Simulation summary

formula & space group & system & theory & remark & result & expt. \\
\hline
MgZn3S4 & P-43m & Au substituting for Zn, 1 in 12 & TASK & - & computed largest energy gap near the Fermi level 3.433 eV; computed energy gap between occupied and unoccupied states 0.000 eV & Zn0.75Mg0.25S (alloy, P63mc): band gap = 3.95 eV (film, 300 K, optical transmission) \\
MnSr$_{2}$Te$_{2}$F$_{2}$ & P-4m2 & Cr at the Mn position (CrMn), 1 of 4 replaced & r2SCAN meta-GGA & - & computed largest energy gap near the Fermi level 1.478 eV; computed energy gap between occupied and unoccupied states 0.000 eV & - \\
TlCdCl$_{3}$ (thallium cadmium chloride) & Imma & Zn at the Tl position (ZnTl), 1 of 6 replaced & DFT-LDA & - & computed largest energy gap near the Fermi level 1.860 eV; computed energy gap between occupied and unoccupied states 0.000 eV & - \\
4H-tin(IV) sulfide & - & Mn at the Sn position (MnSn), 1 of 18 replaced & HISS & - & computed largest energy gap near the Fermi level 1.917 eV; computed energy gap between occupied and unoccupied states 1.917 eV; net spin magnetization integrated over the cell 3 Bohr magnetons; maximum site-projected spin moment 3.691 Bohr magnetons & undoped SnS2 (4-layer polytype, P63mc): band gap = 2.22 eV (optical absorption) \\
Ge5Si7 & Pm & Sn substituting for Si (site 3 of 7), 1 in 14 & DD-r2SCANH & - & computed largest energy gap near the Fermi level 0.959 eV; computed energy gap between occupied and unoccupied states 0.959 eV & - \\
TlLi$_{2}$I$_{3}$ & P-4m2 & - & HSE06 hybrid DFT & - & computed largest energy gap near the Fermi level 3.747 eV; computed energy gap between occupied and unoccupied states 3.747 eV & - \\
La$_{2}$PoH$_{4}$ & R-3m & - & HSE06 hybrid DFT & - & computed largest energy gap near the Fermi level 2.154 eV; computed energy gap between occupied and unoccupied states 2.154 eV & - \\
BaIrAlO6 & P312 & - & HSE06 hybrid DFT & - & computed largest energy gap near the Fermi level 1.003 eV; computed energy gap between occupied and unoccupied states 1.003 eV & - \\
Ga$_{6}$Te$_{3}$Se$_{2}$S & Cm & neutral S-on-Se antisite defect (SSe) (site 1 of 2), cell size N$_{atoms}$ = 36 & HSE06+D3(BJ) & - & computed largest energy gap near the Fermi level 1.384 eV; computed energy gap between occupied and unoccupied states 1.384 eV & - \\
LiScPb2O6 & R3 & - & WC & - & computed largest energy gap near the Fermi level 1.194 eV; computed energy gap between occupied and unoccupied states 1.194 eV & - \\
ZrHf$_{2}$S$_{4}$Se$_{2}$ & - & neutral Zr-site vacancy (VZr) in a sheet, cell size N$_{atoms}$ = 36 & HSE06 hybrid DFT & doubtful: a hybrid seldom loses a moment, so this one has probably kept a false state from its start & computed largest energy gap near the Fermi level 1.151 eV; net spin magnetization integrated over the cell 0.000 Bohr magnetons; maximum site-projected spin moment 0.298 Bohr magnetons & - \\
Al$_{3}$PAsSb & P1 & Ge at the Al position (GeAl) (site 6 of 6), 1 of 24 replaced & rVV10 & - & computed largest energy gap near the Fermi level 0.744 eV; computed energy gap between occupied and unoccupied states 0.000 eV & - \\
Mg$_{2}$C$_{3}$ (magnesium sesquicarbide) & C2/m & P at the C position (PC) (5-fold site), 1 of 24 replaced & HSE06 hybrid DFT & doubtful & computed largest energy gap near the Fermi level 0.976 eV & - \\
MgBaO$_{2}$ & P3$_{1}$21 & neutral O-site vacancy (VO), cell size N$_{atoms}$ = 36 & HSE06 hybrid DFT & - & computed largest energy gap near the Fermi level 2.804 eV; computed energy gap between occupied and unoccupied states 2.075 eV & - \\
kesterite Cu2ZnGeS4 & I-4 & Ru substituting for Zn, 1 in 4 & HSE06 hybrid DFT & doubtful: the run may have ended in a false, metastable or unconverged electronic or spin state & computed largest energy gap near the Fermi level 0.664 eV; computed energy gap between occupied and unoccupied states 0.000 eV & undoped Cu2ZnGeS4 (I-4): band gap = 2.25 eV (single crystal, spectroscopic ellipsometry at room temperature) \\
Sn$_{3}$Si$_{5}$ & I-42m & Ge at the Sn position (GeSn) (site 1 of 2), 1 of 15 replaced & DFT (PBEsol) & - & computed largest energy gap near the Fermi level 0.441 eV; computed energy gap between occupied and unoccupied states 0.441 eV & - \\
YScAlInN4 & P2/m & - & GW (G0W0 from HSE06) & - & computed largest energy gap near the Fermi level 2.653 eV; computed energy gap between occupied and unoccupied states 2.653 eV & - \\
RuNiLaBaO$_{6}$ & I-4 & Ga at the Ru position (GaRu), 1 of 4 replaced & HSE06 hybrid DFT & doubtful & computed largest energy gap near the Fermi level 1.039 eV & - \\
SnGe5SeTe5 & Pm & Ga substituting for Sn, 1 in 4 & r2SCAN meta-GGA & - & computed largest energy gap near the Fermi level 0.486 eV; computed energy gap between occupied and unoccupied states 0.000 eV & - \\
Ag3PS4 & Pmn21 & In substituting for Ag (site 1 of 2), 1 in 12 & r2SCAN+D3(BJ) & doubtful: it relaxed to a cell whose proportions differ from the given one's by over 8% & computed largest energy gap near the Fermi level 1.738 eV; computed energy gap between occupied and unoccupied states 1.738 eV & undoped Ag3PS4 (Pmn21): optical gap = 2.43 eV (at room temperature, by diffuse reflectance) \\
KScIn2Br6 & R3 & neutral Br vacancy (site 1 of 2), 30-atom cell & DSH & doubtful: a hybrid seldom loses a moment, so this one has probably kept a false state from its start & computed largest energy gap near the Fermi level 2.589 eV; computed energy gap between occupied and unoccupied states 0.000 eV; net spin magnetization integrated over the cell 0.000 Bohr magnetons; maximum site-projected spin moment 0.000 Bohr magnetons & - \\
chalcopyrite CuAlSe2 & I-42d & - & HSEsol & - & computed largest energy gap near the Fermi level 2.246 eV; computed energy gap between occupied and unoccupied states 2.246 eV & band gap = 2.5 eV (optical absorption and thermoreflectance) \\
hexagonal lithium peroxide & P6$_{3}$/mmc & - & AM05 & - & computed largest energy gap near the Fermi level 2.390 eV; computed energy gap between occupied and unoccupied states 2.390 eV & optical gap = 3.0 eV (powder, 295 K, UV/Vis diffuse reflectance) \\
CrInBF$_{6}$ & P1 & - & PBEsol+U & - & computed largest energy gap near the Fermi level 2.439 eV; computed energy gap between occupied and unoccupied states 2.439 eV & - \\
Ag2WO4 & Pnnm & - & DFT (PBEsol) & - & computed largest energy gap near the Fermi level 1.139 eV; computed energy gap between occupied and unoccupied states 1.139 eV & Ag2WO4 (Fd-3m): band gap = 3.21 eV (powder, diffuse reflectance) \\
chalcopyrite ZnSiAs2 & I-42d & Mg substituting for Zn, 1 in 10 & HSE06 hybrid DFT & - & computed largest energy gap near the Fermi level 1.801 eV; computed energy gap between occupied and unoccupied states 1.801 eV & undoped ZnSiAs2 (chalcopyrite, I-42d): band gap = 1.74 eV (298 K, pseudodirect) \\
ZnO (zinc(II) oxide) & R3m & neutral H interstitial ($\mathrm{H_{i}}$), cell size N$_{atoms}$ = 32 & MS1 & - & computed largest energy gap near the Fermi level 0.816 eV; computed energy gap between occupied and unoccupied states 0.000 eV & undoped ZnO (phase not stated): band gap = 3.2 eV (probably optical gap) \\
ZnGa$_{2}$Se$_{4}$ (zinc gallium selenide) & P-42m & Cd at the Zn position (CdZn), 16.7% Cd-doped & DD-PBE0 & - & computed largest energy gap near the Fermi level 2.137 eV; computed energy gap between occupied and unoccupied states 2.137 eV & undoped ZnGa2Se4 (phase not stated): band gap = 2.2 eV (298 K, approximate) \\
ZrSrGeO$_{5}$ & C2/c & Bi at the Zr position (BiZr), 1 of 4 replaced & DD-r2SCANH & - & computed largest energy gap near the Fermi level 2.601 eV; computed energy gap between occupied and unoccupied states 2.451 eV; net spin magnetization integrated over the cell 1 Bohr magnetons; maximum site-projected spin moment 0.236 Bohr magnetons & - \\
AlGa$_{5}$P$_{6}$ & P-4m2 & - & HSE06 hybrid DFT & - & computed largest energy gap near the Fermi level 2.248 eV; computed energy gap between occupied and unoccupied states 2.248 eV & - \\
anatase titania & I4$_{1}$/amd & Pt at the Ti position (PtTi), 1 of 10 replaced & DFT (PBEsol) & - & computed largest energy gap near the Fermi level 1.649 eV; computed energy gap between occupied and unoccupied states 1.649 eV & undoped TiO2 (anatase, I41/amd): band gap = 3.2 eV (bulk) \\
SrAsH & R3m & neutral O interstitial ($\mathrm{O_{i}}$), cell size N$_{atoms}$ = 48 & GW (G0W0 from PBEsol) & - & computed largest energy gap near the Fermi level 1.364 eV; computed energy gap between occupied and unoccupied states 1.364 eV & - \\